DFT results

PW91 predicts that HgCdSTe (P3m1) (-2% biaxial strain parallel to (0001)) (remark: without LO-TO splitting) has a maximum zone-center phonon frequency (no LO-TO splitting) of 252 cm⁻¹.

GGA-PBEsol predicts that Al4P2AsSb (Pmm2) (+1% uniaxial deformation along [010]) (remark: without LO-TO splitting) has a maximum zone-center phonon frequency (no LO-TO splitting) of 398 cm⁻¹.

PET-OMat-S (machine-learned potential) gives AlRuY2O6 (Fm-3m) (remark: without LO-TO splitting) a maximum zone-center phonon frequency (no LO-TO splitting) of 867 cm⁻¹.

PET-OMat-S (machine-learned potential) predicts that PdNi3Si4 (Pm) (remark: without LO-TO splitting) has a maximum zone-center phonon frequency (no LO-TO splitting) of 404 cm⁻¹.

GFN1-xTB (tight binding) gives Ga4P2AsSb (Pmm2) (remark: without LO-TO splitting) a maximum zone-center phonon frequency (no LO-TO splitting) of 311 cm⁻¹.

MACE-MPA-0 (machine-learned potential) gives HfNbSnO6 (Imm2) (remark: without LO-TO splitting) a maximum zone-center phonon frequency (no LO-TO splitting) of 611 cm⁻¹.

SevenNet-l3i5+D3(BJ) (machine-learned potential) gives TiZrNb2O8 (P-42m) (remark: without LO-TO splitting) a maximum zone-center phonon frequency (no LO-TO splitting) of 659 cm⁻¹.

GGA-PBEsol gives willemite-II silicon nitride (biaxially strained by +2% in the (001) plane, cell otherwise fixed) (remark: without LO-TO splitting) a maximum zone-center phonon frequency (no LO-TO splitting) of 876 cm⁻¹. When unstrained Si3N4 (P63/m) is measured, the highest zone-centre phonon is 1047 cm⁻¹ (Raman).

r²SCAN predicts that Sn4Se3S (Pm-3m) (remark: without LO-TO splitting) has a maximum zone-center phonon frequency (no LO-TO splitting) of 92 cm⁻¹.

GGA-PBE gives Ag2HBr (P4/nmm) (remark: without LO-TO splitting) a maximum zone-center phonon frequency (no LO-TO splitting) of 1597 cm⁻¹.

GGA-PBEsol predicts that Ni7Si4 (P-6m2) (remark: without LO-TO splitting) has a maximum zone-center phonon frequency (no LO-TO splitting) of 433 cm⁻¹.

GGA-PBEsol gives a 2D sheet of Mo2Te3S (both in-plane lattice constants changed by +4.8%) (remark: without LO-TO splitting) a maximum zone-center phonon frequency (no LO-TO splitting) of 359 cm⁻¹.